We ran rVV10 on C5H8Te3 in C2/c, No. 15 (pressure: 4 GPa) and found that its volume is 12.2 Å³/atom. We ran LDA on Ba2PtNiSb2 in P-6m2, No. 187 and found that its volume is 27.2 Å³/atom. When Sc3Cu2Hg in P4/mmm, No. 123 is calculated with PBEsol, the volume is 17.9 Å³/atom. We ran PBEsol on PdMn2B in Cmcm, No. 63 (remark: not the ground state) and found that its volume is 10.4 Å³/atom. When CoPd2Ni2 in I4mm, No. 107 is calculated with PET-OMat-S (machine-learned potential), the volume is 12.7 Å³/atom. We ran PBEsol on AgHgAl2O4 in P-6m2, No. 187 and found that its volume is 11.6 Å³/atom. We ran HSE06 on Zn2Si2P3Bi in C2, No. 5 and found that its volume is 21.4 Å³/atom. When Ca2Ir4ZnSi3 in P-4m2 is calculated with PET-OMAD-S (machine-learned potential), the volume is 16.7 Å³/atom. We ran PET-OMat-S (machine-learned potential) on FeIr3 in Pm-3m, No. 221 (uniaxially strained by +2.25% along [110]) and found that its volume is 14.1 Å³/atom. When Sc2Cu6Ge in C2/m, No. 12 (pressure: 3 GPa) is calculated with r²SCAN, the volume is 14.0 Å³/atom. We ran r2SCAN+rVV10 on Al3B3N4As2 in P3m1, No. 156 and found that its volume is 11.3 Å³/atom. When GeBr4 (P21/c) at ambient pressure is measured, the volume is 34.68 Å³/atom (93 K, diffraction). We ran HSE06+D3 on germanium tetrabromide (GeBr4) in I-42m, No. 121 (pressure: 3 GPa) and found that its volume is 29.0 Å³/atom. We ran PET-MAD-S 1.6 (machine-learned potential) on MoRh8 in I4/mmm, No. 139 and found that its volume is 13.8 Å³/atom. We ran HSE06 on Be2Zn5S7 in R3m, No. 160 and found that its volume is 18.3 Å³/atom. When MgBe3Se4 in P-43m, No. 215 (+1.5% biaxial strain parallel to (001)) is calculated with HSE06, the volume is 19.5 Å³/atom. In the lab, unstrained TaC (Fm-3m) shows a volume of 11.04 Å³/atom (diffraction). When B1 tantalum carbide (-2.4% biaxial strain parallel to (111)) is calculated with r²SCAN, the volume is 10.8 Å³/atom. We ran PBEsol on Mg5OSe4 in Immm and found that its volume is 18.0 Å³/atom. We ran HISS on ZrTiVN4 in Cmc21, No. 36 and found that its volume is 9.9 Å³/atom. When BaLuP2O8 in P-3m1, No. 164 (+1% biaxial strain parallel to (0001)) is calculated with HSE06, the volume is 16.0 Å³/atom. When rhombohedral BiAlO3 in R3c (-2.4% uniaxial strain along [11-20]) is calculated with HSE06, the volume is 11.0 Å³/atom. We ran HSE06+D3 on chlorotrifluoromethane (CClF3) in Cmc21, No. 36 (pressure: 4 GPa) and found that its volume is 13.1 Å³/atom. When GeSiC in Ima2, No. 46 (pressure: 1.5 GPa) is calculated with r2SCAN+D3(BJ), the volume is 13.3 Å³/atom. When Ta2Cr3Fe in R-3m is calculated with PBEsol, the volume is 13.1 Å³/atom. We ran PBEsol on Cs3H2F in Immm, No. 71 and found that its volume is 28.9 Å³/atom. We ran r²SCAN on MgPbSnTe3 in P3m1, No. 156 (uniaxially strained by +1.5% along [0001]) and found that its volume is 31.5 Å³/atom. We ran r2SCAN+D3(BJ) on Te2SbAsCl2 in Cm, No. 8 and found that its volume is 29.3 Å³/atom. In experiments on unstrained La2Zr2O7 (Fd-3m), the volume is 14.26 Å³/atom (diffraction). We ran PET-OMat-S (machine-learned potential) on La2Zr2O7 in Fd-3m (+1.2% biaxial strain in the (111) plane) and found that its volume is 14.8 Å³/atom. When IrNiSi in P4/nmm is calculated with r²SCAN, the volume is 12.3 Å³/atom. When In3Ga4SbAs6 in Cm, No. 8 is calculated with SevenNet-l3i5+D3(BJ) (machine-learned potential), the volume is 26.0 Å³/atom. We ran SevenNet-0 (machine-learned potential) on In2Al2B3N7 in Imm2, No. 44 and found that its volume is 9.6 Å³/atom. Experimentally, unstrained Ni2Si (Pnma) has a volume of 10.87 Å³/atom (diffraction). We ran PBEsol on dinickel silicide (Ni2Si) in Pnma, No. 62 (-1.5% biaxial strain parallel to (100)) and found that its volume is 10.5 Å³/atom. We ran MACE-MPA-0 (machine-learned potential) on Y2TiMoCSi2 in Cm, No. 8 (Cm ordering, 100% unlike pairs) and found that its volume is 17.5 Å³/atom.